orthorhombic CaZrO3 (Pnma)
functional: vdW-DF3-opt2
formation energy from the elements: -3.55 eV/atom
experiment: formation enthalpy = -1776 kJ/mol (powder, 298.15 K, hydrofluoric acid solution calorimetry)

monoclinic V2Ba2Te2O11 (P21/m)
functional: MS2
computed bandgap: 3.43 eV

B2 YMg (Pm-3m)
functional: BLYP
incompressibility: 38 GPa
experiment: bulk modulus = 42 GPa (Voigt average from measured stiffnesses)

orthorhombic NiLa3 (Pnma)
functional: B3LYP
a-axis length: 7.258 angstrom
lattice parameter b: 10.479 angstrom
c lattice constant: 6.850 angstrom

spinel ZnCr2S4 (Fd-3m)
functional: r2SCANh
a-axis length: 10.004 angstrom
experiment: a = 9.94 Å (H1_1 (spinel type), diffraction)

Tl-2212 (Tl-2212)
functional: r2SCAN+D4
volume: 14.7 Å³/atom
experiment: volume = 14.52 Å³/atom (diffraction)

δ-yttrium sulfide
functional: r2SCAN+rVV10
volume: 23.6 Å³/atom
experiment: volume = 23.57 Å³/atom (293 K, diffraction)

cubic Sn2Ir (Fm-3m)
functional: PET-OMat (a learned potential that was trained on PBE), at its own relaxed structure and not DFT's
formation energy from the elements: -0.29 eV/atom

CaIrO3 (Cmcm)
functional: vdW-DF3-opt2
incompressibility: 172 GPa
experiment: bulk modulus = 181 GPa (single crystal, single-crystal compression to 8 GPa)

cubic Ti4CdCu3O12 (Im-3)
functional: r2SCANh
computed E_g (direct): 2.71 eV

chalcopyrite cadmium silicon phosphide
functional: HSEsol
elastic stiffness coefficient c33: 118 GPa
elastic stiffness coefficient c44: 59.7 GPa
elastic stiffness coefficient c66: 57.4 GPa

spinel zinc chromite
functional: DFT-PBEsol
computed bandgap: 1.51 eV

hexagonal zirconium trichloride (ZrCl3) (P63/mcm)
functional: B3LYP
remark: it relaxed far from the starting structure
volume: 72.8 Å³/atom
experiment: ZrCl3 (C2/m): volume = 40.84 Å³/atom (diffraction)

pyrite-type rhodium diselenide
functional: BEEF-vdW
formation energy from the elements: -0.35 eV/atom

delafossite copper gallium oxide (R-3m)
functional: SCAN
formation energy from the elements: -1.49 eV/atom

monoclinic boron carbide (B4C) (Cm)
functional: r2SCAN+D3
polycrystalline shear modulus G: 214 GPa
Young's modulus (isotropic average): 499 GPa
ν (polycrystalline): 0.165
experiment: B4C (R-3m): shear modulus = 185 GPa (298 K), Poisson's ratio = 0.21 (298 K, approximate value); B4C (rhombohedral, R-3m): Young's modulus = 450 GPa (293 K)

cadmium telluride (CdTe)
functional: PET-MAD, harmonic, on a structure that the potential relaxed and DFT didn't
remark: without LO-TO splitting
highest optical phonon frequency at Γ: 132 cm⁻¹
experiment: highest zone-centre phonon = 141 cm⁻¹ (Raman scattering)

Heusler AlHfNi2 (Fm-3m)
functional: OFR2
a-axis length: 6.021 angstrom
experiment: a = 6.08 Å

chalcopyrite copper gallium sulfide
functional: B3LYP
highest phonon frequency as q → 0 including the nonanalytic term: 378 cm⁻¹

orthorhombic cerium monosilicide (CeSi) (Pnma)
functional: RPBE
formation energy from the elements: -0.67 eV/atom

rhombohedral antimony triiodide (R-3), geometry optimized at the r²SCAN+rVV10 level
functional: G0W0@r2SCAN, plus r2SCAN's shift by spin-orbit coupling
computed bandgap: 2.57 eV
experiment: band gap = 2.3 eV

tetragonal Cu3SbSe4 (I-42m)
functional: DFT-r2SCAN
formation energy from the elements: -0.23 eV/atom
experiment: formation enthalpy = -178.6 kJ/mol (298 K, EMF)

zero-dimensional perovskite tetracesium lead hexabromide
functional: BLYP
highest phonon frequency as q → 0 including the nonanalytic term: 112 cm⁻¹

bcc tantalum
functional: HSEsol
Debye characteristic temperature: 267 K
experiment: Debye temperature = 245 K (representative value)

melilite-type CdSr2Ge2OS6
functional: HSEsol
computed E_g (direct): 3.67 eV
experiment: band gap = 3.62 eV (tetragonal)

ZnTe (F-43m)
functional: optB86b-vdW
remark: without LO-TO splitting
highest optical phonon frequency at Γ: 175 cm⁻¹
experiment: highest zone-centre phonon = 176.8 cm⁻¹ (inelastic neutron scattering at room temperature)

ZrGeO4 (I41/a)
functional: DFT-r2SCAN
polycrystalline shear modulus G: 96.0 GPa
Young's modulus (isotropic average): 252 GPa
ν (polycrystalline): 0.314
elastic stiffness coefficient c11: 420 GPa
elastic stiffness coefficient c13: 138 GPa
elastic stiffness coefficient c33: 318 GPa

BiCdO2Cl (P21/m), on the r2SCAN+rVV10 structure
functional: G0W0 and the Bethe-Salpeter equation, for the lowest exciton, which may be dark or indirect
computed optical band gap: 4.29 eV

stannite-type copper cobalt tin sulfide
functional: DFT-PBE
a-axis length: 5.416 angstrom
c lattice constant: 10.737 angstrom
experiment: a = 5.4, c = 10.796 Å (stannite, powder XRD)

ulexite (NaCaB5O6(OH)6·5H2O)
functional: DFT-r2SCAN
polycrystalline shear modulus G: 19.0 GPa
Young's modulus (isotropic average): 48.9 GPa
ν (polycrystalline): 0.288
elastic stiffness coefficient c12: 17.7 GPa
elastic stiffness coefficient c13: 20.0 GPa
elastic stiffness coefficient c33: 66.7 GPa

LBO (lithium triborate)
functional: B3LYP
computed bandgap: 8.55 eV
experiment: band gap = 7.78 eV (298 K, direct)

Gd5Si3 (P63/mcm)
functional: optB86b-vdW
volume: 25.0 Å³/atom
experiment: volume = 25.19 Å³/atom (diffraction)